First-principles data

At the DFT-PBE level, K3MoF6 (Fm-3m) shows a net magnetic moment of 0.30 μB/atom.
According to DFT (LDA), ZrFe6Ge6 (P6/mmm) (+2.4% biaxial strain in the (11-20) plane) has a net magnetic moment of 0.87 μB/atom.
At the DFT (r2SCAN) level, K₂CoZn₂O₄ (#15) shows a net magnetic moment of 0.00 μB/atom.
At the PBE+U level, Li₂Mn₂Nb₂O₉ (#15) shows a net magnetic moment of 0.53 μB/atom.
At the DFT-PBEsol level, FeCoNi (#44) shows a net magnetic moment of 1.61 μB/atom. As measured, Fe0.333Co0.333Ni0.333 (alloy, Fm-3m) has a saturation moment per atom of 1.702 μB (5 K, SQUID magnetometry).
According to DFT (LDA), hcp Co (#194) has a net magnetic moment of 1.55 μB/atom. In experiments on it, the saturation moment per atom is 1.72 μB (bulk).
According to DFT (LDA), CdMnTe2 (R3m) (remark: not the ground state) has a net magnetic moment of 1.25 μB/atom.
At the WC level, NbCo₂ (#194) shows a net magnetic moment of 0.12 μB/atom.
According to DFT-PBE, VNbSe₄ (#65) (+2% biaxial strain in the (001) plane) has a net magnetic moment of 0.13 μB/atom.
According to DFT-PBEsol, CoPd (#187) (-1.5% uniaxial strain along [0001]) has a net magnetic moment of 1.12 μB/atom. In experiments on unstrained CoPd (phase not stated), the saturation moment per atom is 1.16 μB.
According to DFT-PBEsol, GaVCGe (#156) has a net magnetic moment of 0.21 μB/atom.
According to DFT-PBEsol, Sr₂MnS₄ (#139) (+3.6% biaxial strain in the (001) plane) has a net magnetic moment of 0.48 μB/atom.
According to DFT-PBE, BaCo₂As₂ (#139) (on the lattice of SrCo2As2) has a net magnetic moment of 0.20 μB/atom.
According to DFT-PBE, AgCrS2 (R3m) (+2% biaxial strain in the (0001) plane) has a net magnetic moment of 0.75 μB/atom.
According to DFT (r2SCAN), MnFeNi₂ (#123) (-2% biaxial strain in the (001) plane) has a net magnetic moment of 0.00 μB/atom.
At the DFT (LDA) level, VSnS₄ (#156) (-2.25% biaxial strain in the (0001) plane) shows a net magnetic moment of 0.17 μB/atom.
At the DFT-PBE level, Pb₂TiMnO₆ (#123) (+1% biaxial strain in the (001) plane) shows a net magnetic moment of 0.30 μB/atom.
According to DFT (LDA), MnFeAl₂Sn₂ (#115) (-3.6% biaxial strain in the (001) plane) has a net magnetic moment of 0.41 μB/atom.
According to DFT-PBEsol, Ba2Mn2OSe2F2 (I4/mmm) (spins ferromagnetic) has a net magnetic moment of 1.07 μB/atom.
At the DFT (r2SCAN) level, α-BiFeO₃ (at 6 GPa) shows a net magnetic moment of 0.00 μB/atom. In the lab, BiFeO3 (perovskite) shows a saturation moment per atom of 0.01 μB (in a saturating field, 5 K, weak ferromagnetism of canted antiferromagnet, epitaxial film, SQUID magnetometry).
According to DFT (LDA), VWS₂Se₂ (#187) has a net magnetic moment of 0.10 μB/atom.
At the DFT-PBEsol level, Gd₂CuO₄ (#139) shows a net magnetic moment of 1.99 μB/atom.
According to DFT-PBEsol, Ba₂FeWO₆ (#225) has a net magnetic moment of 0.40 μB/atom.
According to revPBE, Co₂AgCu₃ (#6) has a net magnetic moment of 0.51 μB/atom.
At the RPBE level, MnFe₂CoNi₈ (#25) (+2.4% uniaxial strain along [010]) shows a net magnetic moment of 1.32 μB/atom.
According to DFT (LDA), MnZnCl₂Br₂ (#12) has a net magnetic moment of 0.83 μB/atom.
At the DFT-PBEsol level, TaVS₅ (#107) (on the lattice of TaNbS5) shows a net magnetic moment of 0.07 μB/atom.
At the DFT-PBEsol level, CaNi₂O₄ (#88) shows a net magnetic moment of 0.29 μB/atom.
According to DFT (LDA), Y₂Cr₂O₃S₃ (#115) (remark: doubtful) has a net magnetic moment of 0.59 μB/atom.
At the DFT-PBEsol level, VPtSi (#216) shows a net magnetic moment of 0.33 μB/atom.
According to DFT-PBEsol, 1T-Li₂MnO₂ (+1.5% uniaxial strain along [0001]) has a net magnetic moment of 1.00 μB/atom.
At the DFT-PBE level, CoPtPdMn (Pmmm) (-2.4% uniaxial strain along [010], other dimensions held) shows a net magnetic moment of 0.00 μB/atom.